Simulation summary

- LiY4Zn3 [I4/mmm]: r2SCAN meta-GGA formation energy -0.28 eV per atom
- Hf6Pd7Al16 [Fm-3m]: r2SCAN meta-GGA formation energy -0.75 eV per atom
- rhombohedral Sc4SiS2 [R-3m]: r²SCAN+rVV10 formation energy -1.38 eV per atom
- GdPt2In5Sn2 [I4/mmm]: r2SCAN meta-GGA formation energy -0.53 eV per atom
- trigonal ZnRhTi [P-3m1]: r2SCAN meta-GGA formation energy -0.64 eV per atom
- rhombohedral SnSb2Te4 [R-3m]: r²SCAN+rVV10 formation energy -0.18 eV per atom [experimental value: formation enthalpy = -143.6 kJ/mol (298 K, EMF measurements)]
- triclinic V8BaO16 [P-1]: HSE06 hybrid DFT formation energy -2.72 eV per atom
- wurtzite CdSe: r²SCAN+rVV10 formation energy -0.73 eV per atom [experimental value: formation enthalpy = -140 kJ/mol (298 K, thermochemical tables)]
- orthorhombic Zn3K2Se4 [Ibam]: r²SCAN+rVV10 formation energy -1.05 eV per atom
- Zn2P2S6 [R-3]: r²SCAN+rVV10 formation energy -0.53 eV per atom
- cubic TaTl3S4 [I-43m]: r²SCAN+rVV10 formation energy -0.79 eV per atom
- monoclinic Ni7Ge3 [C2/m]: r2SCAN meta-GGA formation energy -0.22 eV per atom
- Cu2InGaS4 [I-42m]: r²SCAN+rVV10 formation energy -0.68 eV per atom
- orthorhombic Ti2HfGe [Cmcm]: GGA-PBEsol formation energy -0.55 eV per atom
- rhombohedral Bi3S4 [R-3m]: r²SCAN+rVV10 formation energy -0.32 eV per atom
- Li7Nb12O24 [P-1]: r2SCAN meta-GGA formation energy -2.60 eV per atom